DFT results

crystal & space group & case & lab value & method & result \\
\hline
CsBaBr2Cl & Pnma & no spin & - & GGA-PBE & calculated direct band gap 4.69 eV \\
tetragonal Au$_4$Mg$_2$Pr & #139 & - & - & r2SCAN+rVV10 & volume 19.7 Å³ per atom \\
rhombohedral Ag$_3$AsO$_4$ (trisilver arsenate) & #161 & - & Ag3AsO4 (P-43n): band gap = 1.6 eV (powder), density = 6.657 g/cm³ & HSE & calculated direct band gap 1.58 eV; crystal density 6.46 g/cm³; energy relative to competing phases -90 meV per atom \\
monoclinic Sn$_2$La$_3$Si & #12 & - & - & r²SCAN & ω$_p$,min over all directions 1.44 eV; ħω_p (largest principal component) 2.39 eV; rms Fermi velocity 2.78 10⁵ m/s; ρλ 42.7 10⁻¹⁶ Ω m²; best-axis ρλ product 28.3 10⁻¹⁶ Ω m²; highest ρλ among the transport axes 68.2 10⁻¹⁶ Ω m² \\
Hf2NbWN2 & P4mm & - & - & r²SCAN & net spin moment 0.00 Bohr magnetons per atom \\
rhombohedral Mn$_3$O$_2$Cl$_2$ & #166 & - & - & r2SCAN+rVV10 & volume 14.8 Å³ per atom \\
cubic perovskite HfEuO$_3$ & - & - & - & r²SCAN & volume 13.9 Å³ per atom \\
BaLa2CoO5 & I4/mcm & - & - & r²SCAN & maximum atomic magnetic moment μ$_{max}$ 2.33 μB; saturation magnetization 0.00 T; energy of the lowest non-ferromagnetic order relative to the ferromagnetic state -1 meV per magnetic atom \\